Computed values

SrCd2As2 (strontium cadmium arsenide) [P-3m1, #164] was studied in GW (G₀W₀@PBE), where its calculated minimum direct energy gap equals 0.725 eV.
Within PBE, WSe3 (tungsten selenide) [Pm-3m, #221] is found to have a bulk modulus B of 77 GPa.
Ba2Au3Sb3O8 [R32, #155] (at 7.5 gigapascals) was studied in PW91, where its DOS within ~0.4 eV of EF equals 0.348 states/eV per atom.
Within r2SCAN, the Co-Ag compound Co3Ag [Pmmm, #47] is found to have a DOS within ~0.2 eV of EF of 0.895 states/eV per atom, an avg. Fermi velocity vF of 3.452 10⁵ m/s, a spin polarisation of the electronic states near the Fermi level of -69.05 % and a highest spin moment of any atom of 1.933 Bohr magnetons.
CsPt2Se3 (cesium platinum selenide) [R-3m, #166] (+2% (10-10) biaxial strain, out-of-plane dimension fixed) was studied in LDA, where its calculated VBM–CBM gap equals 0.86 eV.
Within PBE, Cd2ZnS3 (cadmium zinc sulfide) [P3m1, #156] (lattice parameters set to Cd2ZnSe3 values) is found to have an elastic stiffness c33 of 67.14 GPa, an elastic stiffness c44 of 17.53 GPa, a polycrystalline Poisson's ratio ν (Hill average) of 0.231, a longitudinal wave speed cL in a polycrystal of 3.722 km s⁻¹, a transverse sound velocity vt of the polycrystalline aggregate of 2.202 km s⁻¹ and a Debye temperature ΘD from the average sound velocity of 240.0 K.
Experiment gives unstrained Rb3TiF7 (P4/mbm) a volume of 18.28 Å³/atom (diffraction). Rb3TiF7 [P4/mbm] (+0.5% biaxial strain in the (001) plane) was studied in PBE, where its average volume per atom equals 19.0 Å³/atom.
When In0.5Ga0.5N (alloy, wurtzite, P63mc) is measured, the band gap is 1.75 eV (film, 295 K, optical absorption). ordered In0.5Ga0.5N [P3m1, #156] ([1-100] axis strained by -4.5%, remaining dimensions unchanged) was studied in HSE06@PBE, where its calculated VBM–CBM gap equals 1.15 eV.
GeSi4C [Imm2, #44] (-1% uniaxial strain parallel to [001]) was studied in LDA, where its DOS within ~0.2 eV of EF equals 0.045 states/eV per atom, its E_strain equals 0.771 meV per atom and its longitudinal stress in uniaxial tension (+) or compression (−) equals -1.473 GPa.
In experiments on Si (diamond, Fd-3m), the density is 2328 kg/m³ (298 K). Within rev-vdW-DF2, Si [Cmcm, #63] is found to have a D_calc of 2.892 g/cc, a ⟨dNN⟩ of 2.541 Å, a unit cell dimension a of 3.550 Å, a cell length b of 3.640 Å, a length of lattice vector c of 4.992 Å and a d_min(Si–any atom) of 2.541 Å.
sulvanite Cu3NbSe4 [P-43m, #215] was studied in PBE+D3(BJ)-ATM, where its average volume per atom equals 21.9 Å³/atom.
Within PBEsol, ZnSiN2 [P3m1, #156] (+1.6% uniaxial strain parallel to [1-100]) is found to have a unit cell dimension a of 3.076 Å, a length of lattice vector c of 5.197 Å, a D_calc of 4.787 g/cc, a ⟨dNN⟩ of 1.782 Å, a minimum first-shell distance around Zn of 1.938 Å and a longest center-to-vertex distance in the Zn coordination polyhedron of 2.085 Å.
Within PBEsol, ordered In0.5Ga0.5As [P3m1, #156] (+0.8% biaxial strain parallel to (0001)) (remark: without LO-TO splitting) is found to have a highest phonon wavenumber at q = 0 (without LO–TO splitting) of 246 cm-1.
Within PBE, InNaO (indium sodium oxide) [P4/mmm, #123] (remark: doubtful: it includes the strain energy of another functional's geometry) is found to have a ΔEf of -0.89 eV atom⁻¹.
Within PBE, ordered Sc0.5Ga0.5N [R-3m, #166] is found to have a unit cell dimension a of 3.142 Å, a length of lattice vector c of 14.95 Å, a D_calc of 5.562 g/cc, a ⟨dNN⟩ of 2.188 Å, a minimum first-shell distance around N of 2.176 Å and a longest center-to-vertex distance in the N coordination polyhedron of 2.226 Å.
Within PET-OMat-S (machine-learned potential), PdPtGeSi [Pmn2_1, #31] is found to have a bulk modulus B of 145 GPa.
Ruddlesden-Popper Sr2SnO4 [I4/mmm] (-0.5% biaxial strain in the (001) plane) was studied in PBEsol, where its average volume per atom equals 14.7 Å³/atom.
InAl2P3 (indium aluminum phosphide) [P3m1, #156] (at 8 gigapascals) was studied in PBE (remark: without LO-TO splitting), where its highest phonon wavenumber at q = 0 (without LO–TO splitting) equals 476 cm-1.
Within WC, the Cu-Au-Sn compound Cu2AuSn [Fm-3m, #225] (lattice parameters set to Cu2NiSn values) is found to have a DOS within ~0.2 eV of EF of 0.209 states/eV per atom and an avg. Fermi velocity vF of 12.42 10⁵ m/s.
Within SevenNet-0 (machine-learned potential), fluorite-type AuAl2 is found to have a G_VRH of 18.05 GPa, an aggregate Young's modulus Y (VRH) of 51.26 GPa, an elastic stiffness c11 of 125.7 GPa, an elastic stiffness c12 of 97.68 GPa, an elastic stiffness c44 of 21.37 GPa and a polycrystalline Poisson's ratio ν (Hill average) of 0.420.
Rb6ClBr5 [C2/m, #12] (-1% biaxial strain parallel to (100)) was studied in PBEsol, where its hole eff. mass (directional harmonic avg.) equals 1.093 m_0, its E_strain equals 0.854 meV per atom and its direction-averaged in-plane stress σip (positive for tension) equals -0.382 GPa.
La2GaScO6 (lanthanum gallium scandium oxide) [R-3, #148] was studied in LDA, where its D_calc equals 6.750 g/cc, its ⟨dNN⟩ equals 2.052 Å, its unit cell dimension a equals 5.587 Å, its length of lattice vector c equals 13.34 Å and its average nearest-neighbor distance at the 6-coordinate Sc site equals 2.045 Å.
Within PET-MAD-S 1.6 (machine-learned potential), LiGaF4 (lithium gallium fluoride) [P-43m, #215] is found to have a G_VRH of 21.83 GPa, an aggregate Young's modulus Y (VRH) of 57.00 GPa, an elastic stiffness c11 of 64.89 GPa, an elastic stiffness c12 of 40.85 GPa, an elastic stiffness c44 of 32.53 GPa and a polycrystalline Poisson's ratio ν (Hill average) of 0.306.
Within PBEsol, Ni6GeSi5 [Pmm2, #25] (-1.2% biaxial strain parallel to (001)) is found to have a longest center-to-vertex distance in the Si coordination polyhedron of 2.696 Å and a strain perpendicular to the (001) plane of 0.739 %.